Li3H3I2ClBr3 (Cm) by PBEsol => ε(0) 6.2
CdP2 (Pna21), -1.5% uniaxial strain along [010], other dimensions held by r²SCAN => ε(0) 10.5
calcium thiosilicate (Ama2) by r²SCAN => ε(0) 11.5
ZnScAlSe3Te (P1), on the lattice of ZnGaAlSe3Te by r²SCAN => ε(0) 9.6
hafnium disulfide (P2₁/c) by r2SCAN+D3(BJ)-ATM => ε(0) 20.1; vs experiment: HfS2 (CdI2 type, P-3m1): static permittivity = 23.1 (in the basal plane, 298 K, infrared reflectance)
CsSbCl6 (R-3) by PBEsol => ε(0) 6.5
NaLiCdO₂ (P3m1), -3% biaxial strain in the (11-20) plane by PBEsol (remark: doubtful) => ε(0) 10.5
Ba₂CN₂BrI (Cm), at 3 GPa by SOGGA => ε(0) 8.2
Sr2La2Ag2Se3S3 (Cm) by PBEsol (remark: doubtful) => ε(0) 16.9
RbScTe₂ (P6₃/mmc) by r²SCAN => ε(0) 13.8
Ba2LaNbO6 (R-3), +1.6% biaxial strain in the (0001) plane by r²SCAN => ε(0) 56.5; vs experiment: unstrained Ba2LaNbO6 (C2/m): static permittivity = 45 (Hakki-Coleman resonator)
NaCu₂PSe₃S (Cm) by PBEsol (remark: doubtful) => ε(0) 11.7
Mg2CdZnTe4 (P-4m2), at 3 GPa by r²SCAN => ε(0) 8.4
Mg₃BiClI₂ (Pm) by PBEsol (remark: doubtful) => ε(0) 8.8
Cd4HgS5 (I-4) by PBEsol (remark: doubtful) => ε(0) 11.8
CsRbLi₂Zn₂O₄ (C222), -1% uniaxial strain along [001] by PBEsol => ε(0) 14.8
rutile GeO2 (P42/mnm), +1% uniaxial strain along [110] by r2SCAN+D3(BJ) => ε(0) 13.0; vs experiment: unstrained GeO2 (P42/mnm): static permittivity = 14.5 (single crystal, in the basal plane, infrared reflectance)
AcY2Tl3Te6 (C2/m) by PBEsol (remark: doubtful) => ε(0) 22.1
ordered Sn₀.₇₅Ge₀.₂₅O₂ (P-4m2), -2% biaxial strain in the (110) plane by PBEsol => ε(0) 17.0
Zn6Se2TeS3 (P1) by r²SCAN => ε(0) 9.4
perovskite lanthanum scandate by PBEsol => ε(0) 31.3; vs experiment: static permittivity = 30 (298 K)
LaYNb₂O₈ (I-4) by PBEsol => ε(0) 19.8
RbCs₂P (Fm-3m) by PBEsol (remark: doubtful) => ε(0) 26.9
ordered Ga₀.₅Al₀.₅Sb (Pmm2) by PBEsol (remark: doubtful) => ε(0) 16.1
Na2CdGeTe2Se2 (C2) by PBEsol (remark: doubtful) => ε(0) 14.9
Ba₂HgO₂Br₂ (C2/m), +2.4% uniaxial strain along [001] by r2SCAN+D4 => ε(0) 9.7
SrSc2S4 (I422) by r2SCAN+D3(BJ)-ATM => ε(0) 12.0
Bi₂VSbO₈ (I-4), at 10 GPa by r²SCAN => ε(0) 34.3
H2CdO2 (Cm), +2% biaxial strain in the (001) plane by r²SCAN => ε(0) 7.4
Ba₄Y₃LuO₁₀ (Cm), -1% biaxial strain in the (010) plane by r²SCAN => ε(0) 16.5
ZnAlAsTe (R3m) by PBEsol (remark: doubtful) => ε(0) 11.9
SrMgO₄ (C2) by r²SCAN => ε(0) 8.5